DFT results

Within LDA, VW2S4Te2 (P3m1) is found to have a density of states within about 0.2 eV of the Fermi energy of 0.426 states/eV per atom. Within OFR2, Co7Sn (Fm-3m) (on the lattice of Rh7Sn) is found to have a net spin moment of 1.5 μB per atom. Within GGA-PBEsol, AlInO3 (R3c) (-1.5% biaxial (0001) strain at constant perpendicular cell length) is found to have a static k value of 13. PTlF6 (R-3) was studied in GGA-PBEsol, where its orientationally averaged effective hole mass (harmonic average) equals 4.016 m_e. InZnPd4Sc2 (R-3m) (+1.5% equibiaxial strain in (11-20)) was studied in OFR2, where its density of states within about 0.2 eV of the Fermi energy equals 0.532 states/eV per atom. Within r²SCAN, Al2InAs3 (Imm2) is found to have an orientationally averaged effective hole mass (harmonic average) of 0.232 m_e. Within GGA-PBEsol, Al3Mn (P42/mnm) (+1.6% biaxial (001) strain at constant perpendicular cell length) is found to have a net spin moment of 0.2 μB per atom. Within PBEsol+U, MnMgF6 (Fm-3m) (parallel spin alignment) is found to have a mean atomic volume of 14 Å^3/atom. Hf3FeCo2 (P-3m1) was studied in GGA-PBEsol, where its net spin moment equals 0.3 μB per atom. Cd2Hg2S3Se (Pmm2) was studied in GGA-PBEsol, where its formation energy equals -0.4 eV/atom. Within PET-OMat-S (machine-learned potential), Re5Fe (Cmmm) (on the lattice of Mn5Fe) is found to have a G_VRH of 323.0 GPa, an aggregate Young's modulus Y (VRH) of 870.5 GPa, a Voigt-Reuss-Hill Poisson ratio ν_VRH of 0.347, a longitudinal sound velocity vl (polycrystalline) of 7.558 km s⁻¹, a transverse wave speed cT in a polycrystalline solid of 3.654 km s⁻¹ and a θD from the mean sound velocity of 545.0 K. Co8Mn4Ge3Si (R-3m) was studied in PET-OMat-S (machine-learned potential), where its K0 equals 201 GPa. Bi4S2SeTe3 (Imm2) was studied in MACE-MPA-0 (machine-learned potential), where its mean atomic volume equals 31 Å^3/atom. Within r²SCAN, In4Ga2As3Sb3 (P3m1) is found to have a calculated electronic band gap of 0.0 eV. Within r2SCAN+D3(BJ), C18H14O2Te2 (P-1) is found to have a density of 2.061 g cm⁻³, an average nearest-neighbor distance ⟨dNN⟩ of 1.186 angstrom, a lattice parameter along the a axis of 4.036 angstrom, a b-axis lattice constant of 10.45 angstrom, a unit-cell parameter c of 10.73 angstrom and a mean distance d_avg of the 2 nearest atoms from the Te site of 2.072 angstrom. C22H10Cl4N2 (P-1) (at 2 gigapascals) was studied in r2SCAN+rVV10, where its calculated electronic band gap equals 1.4 eV. Within optB88-vdW, double perovskite NbLa2LiO6 ([001] axis strained uniaxially by +1%) is found to have a conduction-band effective mass of 2.03 m_e. Hf3FeIr2 (P4/mmm) was studied in r²SCAN (remark: doubtful), where its net spin moment equals 0.3 μB per atom. Within r2SCAN+D3(BJ), C4H20Cl6Ir2O6 (P-1) (+0.8% equibiaxial strain in (001)) (remark: doubtful) is found to have a conduction-band effective mass of 3.98 m_e. Within GFN1-xTB (tight binding), Ag3BrI2 (Imm2) is found to have a mean atomic volume of 35 Å^3/atom. PdCo3 (Pmmn) was studied in EAM (force field), where its mean atomic volume equals 12 Å^3/atom. C4H12F4O2Se2Sn2 (P-1) (uniaxial [100] strain of +2.4%, laterally clamped) was studied in r2SCAN+D3(BJ), where its calculated electronic band gap equals 4.0 eV. copper(I) dichromate (Cu2Cr2O7) (C2/m) was studied in r²SCAN, where its formation energy equals -1.4 eV/atom. PbFeGe (P4/mbm) was studied in r²SCAN, where its mean atomic volume equals 19 Å^3/atom. Within HSE06, SrCaSe4 (P4/nbm) is found to have a calculated electronic band gap of 1.4 eV. Measurements on V5S4 (I4/m) find a volume of 14.47 Å³/atom (diffraction). Within r²SCAN, V5S4 (I4/m) is found to have a mean atomic volume of 14 Å^3/atom. Within GGA-PBEsol, InAl2Ni5 (Cmmm) is found to have a formation energy of -0.4 eV/atom. When Ru3UB2 (P6/mmm) is measured, the volume is 12.81 Å³/atom (diffraction). Ru3UB2 (P6/mmm) was studied in r²SCAN, where its mean atomic volume equals 13 Å^3/atom. Within GGA-PBEsol, SnRhTe (P21/c) (-3% equibiaxial strain in (010)) is found to have a calculated electronic band gap of 0.0 eV. Within rev-vdW-DF2, Cr2NbSe5S (Cm) ([010] axis strained uniaxially by -0.5%) is found to have a density of states within about 0.2 eV of the Fermi energy of 0.478 states/eV per atom, a spin polarization near the Fermi level of 28.77 %, a largest local spin magnetic moment μ_spin of 2.475 Bohr magnetons, a strain-induced change in total energy of 0.238 meV/atom and a σ (uniaxial, tension positive) of -0.508 GPa. Within Hartree-Fock, Rb4Te3Se (Pm) (same cell size and shape as Cs4Te3Se) is found to have a median energy of optical transitions of 11.72 eV. Within HSE06, Al2LuLaO6 (P-3m1) (at 10 gigapascals) is found to have a calculated smallest direct gap of 5.728 eV.